Simulation summary

r²SCAN predicts that Ge2PtS2Te (P3m1) has a mean density of states in a window of roughly ±0.2 eV centred on EF of 0.578 states/eV per atom.
AM05 predicts that Pb4ZnS4Te (Imm2) has a computed VBM–CBM gap of 0.22 eV.
r²SCAN predicts that Ba3MoO6 (C2/m) (-1% biaxial strain parallel to (010)) has a strain energy per atom of 1.794 meV/atom and a mean in-plane stress (negative in compression) of -1.727 GPa.
HSE06+D3(BJ) gives Bi3S3Se2 (I4/mmm) a computed VBM–CBM gap of 0.00 eV.
PBEsol predicts that YAu2Al (Fm-3m) has a lowest zone-centre optic mode frequency (negative when imaginary) of 66.02 cm^-1.
r²SCAN gives AgAlCd2Te4 (I-42m) (+3% biaxial strain in (001), no Poisson relaxation) a strain energy per atom of 15.87 meV/atom and a mean in-plane stress (negative in compression) of 2.404 GPa.
PBEsol predicts that Mg2O6ScTa (R3) (+1.5% biaxial strain in (0001), no Poisson relaxation) has a computed minimum direct energy gap of 4.505 eV.
In experiments on LaSi2 (I41/amd), the resistivity is 274 μΩ cm (298 K). r²SCAN gives lanthanum disilicide (LaSi2) (P6/mmm) (remark: doubtful) an electron-phonon resistivity at 300 K of 35.8 μΩ·cm.
LDA gives chalcopyrite AgInSe2 (I-42d) (-4.5% uniaxial strain along [110]) a lowest zone-centre optic mode frequency (negative when imaginary) of 26.39 cm^-1.
PET-OMat-S (machine-learned potential) gives Al4N3P (P-43m) a Vickers hardness predicted by an empirical model of 12.48 GPa, a polycrystalline longitudinal sound velocity of 9.521 km s⁻¹, a transverse elastic wave velocity in the polycrystal of 5.318 km s⁻¹ and a Debye temperature (elastic) of 752.5 K.
r²SCAN predicts that Mn7Pd (Fm-3m) (remark: doubtful) has a mean atomic volume of 15.0 A^3/atom.
GW (G0W0 from r2SCAN) gives ordered Ge0.25Sn0.75O2 (Pmmm) (keeping the HfSn3O8 lattice) a computed VBM–CBM gap of 1.83 eV.
In experiments on unstrained SiO2 (P3121), the band gap is 8.6 eV (XPS valence edge plus core-level electron energy loss onset). DD-PBE0 gives α-quartz silica (P3221) (-2% biaxial strain parallel to (0001)) a computed VBM–CBM gap of 10.40 eV.
PET-OMat-S (machine-learned potential) gives As4Be2GeSn (I-4) (+2% biaxial strain parallel to (001)) a mean atomic volume of 22.1 A^3/atom.
PBEsol gives MgCd4S2Se3 (Imm2) an E_form of -0.73 eV per atom.
HSE06+BSE predicts that F4PTl (C2) has a lowest direct exciton binding energy of 1.190 eV, an E_opt (first bright exciton) of 4.122 eV and a refractive index at λ = 589 nm from the Bethe–Salpeter equation of 1.838.
SevenNet-l3i5+D3(BJ) (machine-learned potential) gives In2N4ScY (P4mm) (+2% biaxial strain in (001), no Poisson relaxation) a strain energy per atom of 12.14 meV/atom and a mean in-plane stress (negative in compression) of 7.100 GPa.
MS0 predicts that At3CsRb2 (P-3m1) has a computed VBM–CBM gap of 3.63 eV.
AM05 gives InSc2Zn (Fm-3m) a mean density of states in a window of roughly ±0.2 eV centred on EF of 0.793 states/eV per atom and a mean Fermi speed of 2.625 10⁵ m/s.
HSEsol predicts that Cu2GePt3 (Cmmm) has a mean atomic volume of 13.6 A^3/atom.
LDA gives Mo2InGaO8 (Imm2) (remark: doubtful: it includes the strain energy of another functional's geometry) a mixing energy relative to MoGaO4 and MoInO4 in the I41md structure of 5.849 meV/atom.
HSE06 gives Ca2AuN (R3m) a computed minimum direct energy gap of 1.215 eV.
LDA (VWN) predicts that ordered BeTe0.5S0.5 (P2/m) (remark: doubtful) has a mh* (harmonic average over directions) of 0.384 m₀.
r²SCAN gives Pb3Sn2S2Se3 (R3m) a length of lattice vector a of 4.266 Å, a c-axis length of 52.28 Å, a density of 7.014 g/cc, a nearest-neighbor distance averaged over all atoms of 2.986 Å, a shortest bond length from Se to its first coordination sphere of 2.998 Å and a maximum first-shell bond length around selenium of 3.090 Å.